DFT results

Q: What does HSE06 hybrid DFT give for the (001) surface plane of tetragonal LaPd4Sn6 [I-42m, No. 121] (10.0 Å thick film)?
A: The work function is 4.48 eV.

Task: estimate the mBEEF result for the (10-10) surface plane of hexagonal BaPd2Ga [P63/mmc, No. 194] (11.4 Å thick film).
Answer: work function 3.12 eV

Task: estimate the DFT-LDA result for the (111) surface plane of Ni (12.0 Å thick film).
Answer: work function 5.47 eV
Experiment gives it a work function of 5.35 eV (fcc, (111) face).

Task: estimate the r2SCAN meta-GGA result for the (110) surface plane of orthorhombic IrRh [Pmmn, No. 59] (4.4 Å thick film).
Answer: work function 5.35 eV

Q: What does HSE06 hybrid DFT give for the (010) surface plane of orthorhombic CaAu2Zn5 [Immm, No. 71] (11.1 Å thick film)?
A: The work function is 3.81 eV.

Q: What does DFT-LDA give for a (001) surface slab of Zr3Se4 (roughly 12 Å in thickness, outermost Se sites occupied by S)?
A: The work function is 4.89 eV.

Task: estimate the r2SCAN meta-GGA result for the (10-10) surface of Sc2HfZn6 [P6/mmm] (19.3 Å film).
Answer: work function 4.21 eV

Q: What does HSE06 hybrid DFT give for the (110) surface of HfAuCuIn [F-43m] (6.9 Å film)?
A: The work function is 4.49 eV.

Task: estimate the DFT (PBEsol) result for the (100) surface plane of tetragonal BaCoSi [P4/nmm, No. 129] (5.8 Å thick film).
Answer: work function 2.18 eV

Task: estimate the BEEF-vdW result for the (11-20) surface of CoPt [R3m] (5.3 Å film).
Answer: work function 5.15 eV

Q: What does r2SCAN meta-GGA give for the (100) surface plane of tetragonal CaPd2InGa [P4/nmm, No. 129] (4.3 Å thick film) (remark: doubtful)?
A: The work function is 3.85 eV.

Q: What does vdW-DF-cx give for a (010) surface slab of Ga (roughly 12 Å in thickness, outermost Ga sites occupied by Al)?
A: The work function is 4.14 eV.

Task: estimate the HSE06 hybrid DFT result for a (110) surface slab of TaNbWMo (roughly 9 Å in thickness, outermost Mo sites occupied by Ru).
Answer: work function 4.49 eV

Q: What does DFT (PBEsol) give for the (001) surface plane of tetragonal Pd4Te [P-421c, No. 114] (14.4 Å thick film)?
A: The work function is 4.79 eV.

Task: estimate the r²SCAN+D3(BJ) result for a sheet of GeTiTe3 (remark: doubtful: a missing or small moment may come from starting with too little spin, or none).
Answer: work function 4.52 eV

Q: What does AM05 give for the (110) surface plane of cubic TiMnRhCo [F-43m, No. 216] (4.2 Å thick film)?
A: The work function is 4.08 eV.

Task: estimate the r2SCAN meta-GGA result for the (100) surface plane of tetragonal Ca3Ag2 [P4/mbm, No. 127] (12.0 Å thick film).
Answer: work function 2.92 eV

Task: estimate the r2SCAN meta-GGA result for the (110) surface of TiFe2Si [Fm-3m] (8.0 Å film).
Answer: work function 4.36 eV

Task: estimate the DFT (PBEsol) result for the (10-10) surface of CaScSe2 [R-3m] (6.8 Å film).
Answer: work function 3.61 eV

Task: estimate the DFT (PBEsol) result for the (100) surface plane of tetragonal HfPtNiZn [I-4m2, No. 119] (9.9 Å thick film).
Answer: work function 4.37 eV

Task: estimate the DFT (PBEsol) result for the (11-20) surface of Mo4C3 [R3m] (6.0 Å film).
Answer: work function 4.35 eV

Q: What does r2SCAN meta-GGA give for the (001) surface of Mg2InBi [Pmmn] (10.5 Å film)?
A: The work function is 3.66 eV.

Task: estimate the r2SCAN meta-GGA result for a nanosheet of monoclinic Zr2SeTe3 [Pm, No. 6] (1-layer).
Answer: work function 4.94 eV

Task: estimate the optPBE-vdW result for the (11-20) surface plane of trigonal TaNb2VN4 [P3m1, No. 156] (7.2 Å thick film) (remark: doubtful).
Answer: work function 4.37 eV

Task: estimate the HSE06 hybrid DFT result for the (100) surface plane of monoclinic CoAu3Cu2Sn6 [C2/m, No. 12] (19.4 Å thick film).
Answer: work function 4.68 eV

Q: What does DFT (PBEsol) give for the (11-20) surface plane of 3R-CaGe2 (5.9 Å thick film)?
A: The work function is 3.64 eV.

Q: What does r2SCAN meta-GGA give for the (110) surface plane of tetragonal PtPd4 [I4/m, No. 87] (4.3 Å thick film)?
A: The work function is 4.77 eV.

Q: What does r²SCAN+D4 give for the (100) surface plane of tetragonal Ag8Al [I4/mmm, No. 139] (12.8 Å thick film)?
A: The work function is 4.13 eV.

Task: estimate the BLYP result for the (110) surface of NbNiAl2 [P4/mmm] (6.0 Å film).
Answer: work function 4.05 eV

Q: What does DFT (PBEsol) give for the (001) surface plane of tetragonal Y2HfP3 [I4/mmm, No. 139] (16.3 Å thick film)?
A: The work function is 3.18 eV.

Q: What does DFT (PBEsol) give for the (10-10) surface plane of hexagonal Mg3NiIn3Ge2 [P-62m, No. 189] (6.3 Å thick film)?
A: The work function is 4.21 eV.

Task: estimate the r2SCAN meta-GGA result for a sheet of ScGeTe3 [P21/m] (2 layers).
Answer: work function 5.46 eV